Simulation summary

At the GW (G0W0 from PBE) level, ordered AlP₀.₇₅As₀.₂₅ (Cm) ((001) in-plane biaxial strain of +1.2%) shows a theoretical E_gap of 2.13 eV.

At the r2SCAN+D3(BJ) level, Bi4AsO4I (C2/m) (+1.5% uniaxial strain along [001], other dimensions held) shows a theoretical E_gap of 0.54 eV.

Experimentally, InGaO3 (β-Ga2O3 type, C2/m) has a band gap of 3.3 eV (approximate). At the PBEsol level, InGaO₃ (R3c) shows a theoretical E_gap of 1.75 eV.

Experimentally, unstrained ZnSe (F-43m) has a band gap of 2.58 eV (298 K, direct). According to r2SCAN+D3(BJ), ZnSe (F4̄3m) (in the ZnS lattice) has a theoretical E_gap of 2.67 eV.

According to r2SCAN, a sheet of Ge4P2BrCl (+6% uniaxial strain in its plane, at right angles to a shortest lattice vector) has a theoretical E_gap of 1.27 eV.

At the PBE+D3 level, GaAlAsSb (Pmm2) shows a theoretical E_gap of 0.28 eV.

According to GW (G0W0 from PBEsol), AlB3N4 (Pm) (-2% uniaxial strain along [100]) has a theoretical E_gap of 4.25 eV.

According to PBE, NaAlSi2N4 (I-4) has a theoretical E_gap of 3.01 eV.

At the GW (G0W0 from PBE) level, monoclinic NaOH (P2₁/m) shows a theoretical E_gap of 5.87 eV.

According to PW91, BiSeCl (Pnma) has a theoretical E_gap of 1.65 eV.

In the lab, WS2 (R3m) shows an optical gap of 2.07 eV (3R). According to GW (G0W0 from PBE), WS₂ (R3m) has a theoretical E_gap of 1.30 eV.

According to PBE, ScNbZr₂Cl₆ (Amm2) (pressure: 1.5 GPa) has a theoretical E_gap of 0.00 eV.

At the RPBE level, Sc₅GaN₆ (P2/m) shows a theoretical E_gap of 0.42 eV.

At the LDA level, SiGe5P8 (Pm) (at 1.5 GPa) shows a theoretical E_gap of 0.00 eV.

At the HSE06@PBE level, Ge₂As₂Te₅ (P3̄m1) (under biaxial strain of +4.5% in the (0001) plane, other dimensions fixed) shows a theoretical E_gap of 0.53 eV.

At the PBE level, W5MoN6 (P-6m2) (at 20 GPa) shows a theoretical E_gap of 0.00 eV.

As measured, SiO2 (phase not stated) has a band gap of 9.0 eV (indirect). According to PBEsol, SiO₂ (C2) has a theoretical E_gap of 5.70 eV.

According to PBEsol, Sn₂HfRuO₆ (Fm3̄m) has a theoretical E_gap of 0.00 eV.

In the lab, MgTe (P63mc) shows a band gap of 3.49 eV (β, wurtzite, direct). According to PBE+D3(BJ), wurtzite MgTe has a theoretical E_gap of 2.58 eV.

At the LDA level, Cd3HgS4 (P-43m) shows a theoretical E_gap of 0.46 eV.

When unstrained Ta2O5 (phase not stated) is measured, the band gap is 4.0 eV. At the HSE06@PBE level, Ta₂O₅ (Pmmn) ((001) in-plane biaxial strain of -1.5%) shows a theoretical E_gap of 4.30 eV.

According to r2SCAN, LaCeBr₆ (P6̄) has a theoretical E_gap of 0.00 eV.

In experiments on unstrained Gd2O3 (Ia-3), the band gap is 5.2 eV. According to HSE06+D3(BJ), A-type Gd₂O₃ (ε_[11̄00] = -4.5%, uniaxial) has a theoretical E_gap of 5.54 eV.

According to PBEsol, TlCd (P4/mmm) has a theoretical E_gap of 0.00 eV.

In experiments on NaBr (Fm-3m) at ambient pressure, the band gap is 7.1 eV. According to GW (G0W0 from PBE), rock-salt NaBr (pressure: 1.5 GPa) has a theoretical E_gap of 6.81 eV.

According to HSE06@PBE, AlGaHfMoO₈ (Cm) ((010) in-plane biaxial strain of -2.4%) has a theoretical E_gap of 3.56 eV.

According to LDA, CsRbPtCl₆ (F4̄3m) (pressure: 3 GPa) has a theoretical E_gap of 1.26 eV.

According to HSE06+D3(BJ), delafossite LaCuO₂ (R3̄m) has a theoretical E_gap of 3.94 eV.

According to LDA, LiPO3 (R-3c) has a theoretical E_gap of 3.66 eV.

At the r2SCAN+D3(BJ) level, YRh₃C (Pm3̄m) (ε_[111] = +1.5%, uniaxial) shows a theoretical E_gap of 0.00 eV.

At the MS2 level, MgAgP2 (P-6m2) (at 6 GPa) shows a theoretical E_gap of 0.00 eV.

According to PBE, ZrNbCN (P4mm) (P4mm order with 17% unlike pairs) has a theoretical E_gap of 0.00 eV.